Computed values

We ran GGA-PBE on griceite (lithium fluoride) ([001] axis strained uniaxially by +0.5%) and found that its calculated band gap is 8.66 eV. Experiment gives unstrained LiF (Fm-3m) a band gap of 14.0 eV.
When Al<sub>2</sub>PSb in No. 115 ([100] axis strained uniaxially by -1%) is calculated with PBEsol0, the calculated band gap is 1.76 eV.
We ran GGA-PBEsol on cubic perovskite rubidium zinc fluoride in No. 221 and found that its Poisson's ratio (Hill average) is 0.294, its longitudinal speed of sound in a polycrystal is 5.099 km/s, its transverse speed of sound in a polycrystal is 2.754 km/s and its elastic Debye temperature is 381.2 K.
When KTaO<sub>3</sub> (potassium tantalum oxide) in No. 221 is calculated with PET-MAD-S 1.6 (machine-learned potential), the volume is 12.7 Å³ per atom. Experimentally, it has a volume of 12.69 Å³/atom (298 K, diffraction).
When GaAlN<sub>2</sub> in No. 160 is calculated with GGA-PBEsol, the elastic constant C13 is 84.72 GPa, the elastic constant C33 is 412.9 GPa, the elastic constant C44 is 95.17 GPa, the Poisson's ratio (Hill average) is 0.260, the Vickers hardness (empirical estimate) is 16.84 GPa and the longitudinal speed of sound in a polycrystal is 8.516 km/s.
When rock-salt titanium monocarbide in No. 225 is calculated with GGA-PBE, the density of states within about 0.2 eV of the Fermi level is 0.151 states/eV per atom, the mean Fermi velocity is 5.676 10⁵ m/s, the Drude plasma energy (mean over directions) is 3.582 eV and the resistivity times mean free path, ρλ (mean over directions) is 23.44 10⁻¹⁶ Ω m².
When TaRu<sub>2</sub>Al in No. 123 is calculated with r²SCAN, the volume is 14.5 Å³ per atom.
When B<sub>2</sub>AsSb in No. 115 is calculated with PBE0, the calculated smallest direct gap is 2.181 eV.
We ran GGA-PBE on RuCoSi<sub>2</sub> in No. 123 and found that its formation energy is -0.50 eV per atom.
We ran r²SCAN on CaPt<sub>5</sub> in No. 191 (remark: doubtful) and found that its resistivity from phonons at 300 K (along c) is 13.15 μΩ cm.
We ran DFT-LDA on half-Heusler MgAuSn and found that its formation energy is -0.53 eV per atom.
We ran GGA-PBEsol on Li<sub>2</sub>BrCl in No. 123 and found that its volume is 18.1 Å³ per atom.
We ran GGA-PBEsol on D022 NbAl3 in I4/mmm (-2% uniaxial strain along [110]) (remark: doubtful) and found that its phonon-limited resistivity at 300 K is 20.1 μΩ cm.
When body-centered cubic molybdenum is calculated with WC, the density of states within about 0.2 eV of the Fermi level is 0.623 states/eV per atom, the mean Fermi velocity is 7.978 10⁵ m/s, the Drude plasma energy (mean over directions) is 8.863 eV and the resistivity times mean free path, ρλ (mean over directions) is 5.837 10⁻¹⁶ Ω m². In the lab, it shows a plasma energy of 7.46 eV (Drude fit by eye to infrared optical constants). In the lab, Mo (Im-3m) shows a product of resistivity and mean free path of 6.2 10⁻¹⁶ Ω m² (film, 295 K, by Fuchs' model, Fuchs-Sondheimer fit of resistivity against thickness).
We ran r²SCAN on rock-salt titanium mononitride in No. 225 and found that its volume is 9.5 Å³ per atom. Experiment gives it a volume of 9.51 Å³/atom (diffraction).
We ran MACE-MPA-0 (machine-learned potential) on TiSiC<sub>2</sub> in No. 160 and found that its shear modulus (Hill average) is 59.38 GPa, its Young's modulus (Hill average) is 158.4 GPa, its elastic constant C11 is 285.9 GPa, its elastic constant C12 is 155.4 GPa, its elastic constant C13 is 85.41 GPa and its elastic constant C33 is 230.1 GPa.
We ran GGA-PBE on ZnO in F-43m (+1.5% biaxial strain in the (001) plane) and found that its calculated smallest direct gap is 0.782 eV. In experiments on unstrained ZnO (zinc blende, F-43m), the band gap is 3.27 eV.
We ran GGA-PBE on InAg<sub>2</sub>Sb in No. 187 and found that its volume is 23.8 Å³ per atom.
When B<sub>2</sub>NP in No. 115 (-1% (001) biaxial strain) is calculated with GGA-PBEsol, the hole mass (harmonic mean over directions) is 0.287 m_e, the shear modulus (Hill average) is 218.3 GPa, the Young's modulus (Hill average) is 507.2 GPa, the elastic constant C11 is 553.5 GPa and the elastic constant C12 is 56.90 GPa.
When beta-LiAl in Fd-3m (+3% uniaxial strain along [111], other dimensions held) is calculated with GGA-PBEsol, the density of states within about 0.2 eV of the Fermi level is 0.182 states/eV per atom, the mean Fermi velocity is 5.751 10⁵ m/s, the Drude plasma energy (mean over directions) is 3.150 eV, the Drude plasma energy (along c) is 3.613 eV, the resistivity times mean free path, ρλ (mean over directions) is 33.51 10⁻¹⁶ Ω m² and the resistivity times mean free path, ρλ (in the basal plane) is 41.57 10⁻¹⁶ Ω m².
We ran GGA-PBEsol on Ta<sub>2</sub>TiC<sub>3</sub> in No. 71 and found that its elastic Debye temperature is 662.8 K.
We ran GGA-PBE on Ti<sub>2</sub>RuCu in No. 99 and found that its density of states within about 0.2 eV of the Fermi level is 0.961 states/eV per atom and its mean Fermi velocity is 2.668 10⁵ m/s.
When GeSiC<sub>2</sub> in No. 187 ([1-100] axis strained uniaxially by -1%) is calculated with PBE+D3, the volume is 15.5 Å³ per atom.
We ran GLLB-SC on GaAl2P2As in P3m1 (+2% biaxial strain in the (0001) plane) and found that its hole mass (harmonic mean over directions) is 0.326 m_e.